According to rigid-ion Morse (force field), rhombohedral Zr2GeSiO8 [#160] (under 1.5 GPa pressure) has a V/N of 25 Å³ per atom. According to GGA-PBEsol, Al3P2As [P3m1] has an electron band mass of 0.32 m_e. According to GGA-PBE, α-Sn [Fd-3m] (remark: without LO-TO splitting) has a highest phonon wavenumber at q = 0 (without LO–TO splitting) of 174 cm-1. When Sn (diamond cubic (alpha-Sn), Fd-3m) is measured, the highest zone-centre phonon is 198 cm⁻¹ (film, 300 K, Raman spectroscopy). According to PET-OMat-S (machine-learned potential), monoclinic ordered PtGe0.25Si0.75 [#6] (remark: without LO-TO splitting) has a highest phonon wavenumber at q = 0 (without LO–TO splitting) of 393 cm-1. At the GFN1-xTB (tight binding) level, monoclinic YGa4InN6 [#8] shows a Voigt–Reuss–Hill shear modulus of 28.78 GPa, a polycrystalline Young's modulus (Hill) of 78.10 GPa, a Hill-averaged Poisson ratio of 0.357, a longitudinal wave velocity of the polycrystalline aggregate of 4.604 km s⁻¹, an isotropic aggregate VS of 2.173 km s⁻¹ and a Debye temperature from elastic constants of 310.7 K. At the GGA-PBE level, orthorhombic ordered Sn0.25Ge0.75O2 [#65] shows an electron band mass of 0.18 m_e. At the GGA-PBEsol level, monoclinic ordered Sn0.25Ge1.75Pb [#8] shows an average distance from the Pb site to its 4 nearest neighbors of 2.782 Å. At the LDA level, RuNi3Si4 [Pm] (+0.5% biaxial strain in the (001) plane) shows a near-Fermi-level density of states (DOS, window half-width ≈ 0.2 eV) of 0.235 states/eV per atom. At the GGA-PBE level, monoclinic SnGeSi2O8 [#5] (-3% (001) biaxial strain) shows a cell parameter a of 7.073 Å, a cell length b of 7.054 Å, a c-axis length of 7.431 Å, a ρ_calc of 3.363 g/cm^3, a mean nearest-neighbour distance of 1.674 Å and a shortest O nearest-neighbour distance of 1.636 Å. At the PET-OMat-S (machine-learned potential) level, hexagonal yttrium dicarbide (YC2) [#191] shows an elastic stiffness c11 of 84.72 GPa, an elastic stiffness c12 of 270.2 GPa, an elastic stiffness c13 of 147.3 GPa, an elastic stiffness c33 of 298.0 GPa and an elastic stiffness c44 of 167.2 GPa. According to vdW-DF-cx, Si4CGe3 [Amm2] (-3% uniaxial strain along [100]) (remark: doubtful) has a near-Fermi-level density of states (DOS, window half-width ≈ 0.2 eV) of 0.131 states/eV per atom. According to GGA-PBEsol, tetragonal AlGaIn2N4 [#82] (+3% (001) biaxial strain) has a lowest zone-centre optic mode frequency (negative when imaginary) of 147.3 cm-1. According to WC, matlockite (PbFCl) has an electron band mass of 0.42 m_e. According to SCAN, YInN2 [R-3m] (remark: doubtful: it includes the strain energy of another functional's geometry) has an enthalpy of formation of -0.9 eV/atom. According to PET-OMat-S (machine-learned potential), rhombohedral ordered Ga0.2In0.8N [#160] has a Voigt–Reuss–Hill shear modulus of 60.37 GPa, a polycrystalline Young's modulus (Hill) of 155.9 GPa, an elastic stiffness c11 of 217.9 GPa, an elastic stiffness c12 of 82.35 GPa, an elastic stiffness c13 of 66.58 GPa and an elastic stiffness c33 of 254.0 GPa. According to PW91, orthorhombic InY3N4 [#65] (remark: doubtful: it includes the strain energy of another functional's geometry) has an E − E(C2/m order, 42% unlike pairs) of 0.996 meV per atom. At the MACE-MPA-0 (machine-learned potential) level, monoclinic V5WN6 [#12] shows a bulk modulus of 282 GPa. According to GGA-PBE, CaF2-type chromium dioxide has a net magnetization of 0.7 μ_B/atom. When CrO2 (P42/mnm) is measured, the saturation moment per atom is 0.667 μB (0 K). According to GGA-PBEsol, trigonal Mo2W2TaC5 [#156] (ordered P3m1 structure with 20% unlike-atom pairs) has a V/N of 10 Å³ per atom. At the GGA-PBEsol level, orthorhombic Zr2CaBaO6 [#44] shows a distance from zirconium to the furthest atom in its first coordination sphere of 2.123 Å. According to rVV10, rhombohedral Al2GaYO6 [#155] (+3% (0001) biaxial strain) has a calculated minimum vertical band gap of 2.145 eV. According to Stillinger-Weber (force field), trigonal HgCdSSe [#156] (uniaxial [11-20] strain of -0.75%) has a total energy per atom referenced to zero strain of 0.383 meV per atom and a uniaxial stress σ (positive in tension) of -0.576 GPa. According to GGA-PBE, cubic strontium titanate (+1% (111) biaxial strain) has a total energy per atom referenced to zero strain of 2.435 meV per atom and an average in-plane stress (σxx + σyy)/2 (tensile > 0) of 3.417 GPa. According to rev-vdW-DF2, BiFeO3 [P4mm] (+1% biaxial strain in the (001) plane) has an ε⊥ (normal to the (001) plane) of -1.315 %. At the GGA-PBE level, orthorhombic Al4TaW [#74] shows a V/N of 16 Å³ per atom. At the r²SCAN level, rhombohedral Cu3Pd3Sb2 [#166] (under 4 GPa pressure) shows a V/N of 15 Å³ per atom. At the PBE+D3(BJ) level, monoclinic Pt3PdTe4 [#8] (+2% (010) biaxial strain) shows a distance from palladium to the furthest atom in its first coordination sphere of 2.730 Å and an ε⊥ (normal to the (010) plane) of -1.895 %. According to GGA-PBEsol, hexagonal lithium aluminate (LiAlO2) [#194] has a V/N of 10 Å³ per atom. In the lab, LiAlO2 (P41212) shows a volume of 10.43 Å³/atom (345 K, diffraction). At the SevenNet-l3i5 (machine-learned potential) level, rhombohedral ordered Mg0.25Zn0.75O [#166] shows an enthalpy of formation of -1.7 eV/atom. At the PBE+D3 level, trigonal Ga3P2As [#156] (-0.8% (0001) biaxial strain) shows an electron band mass of 0.20 m_e. According to GGA-PBE, cubic PtNi3 [#225] has a near-Fermi-level density of states (DOS, window half-width ≈ 0.2 eV) of 1.659 states/eV per atom, a Fermi velocity averaged over the Fermi surface of 2.298 10⁵ m/s, a spin polarization ratio near the Fermi energy of -48.29 % and a largest atomic spin magnetic moment of 0.605 Bohr magnetons. At the HSE06@PBE level, orthorhombic ordered Mg0.5Zn0.5O [#65] (-0.8% (001) biaxial strain) shows a calculated minimum vertical band gap of 3.666 eV. In experiments on Mg0.5Zn0.5O (alloy, P63mc), the band gap is 4.5 eV (film).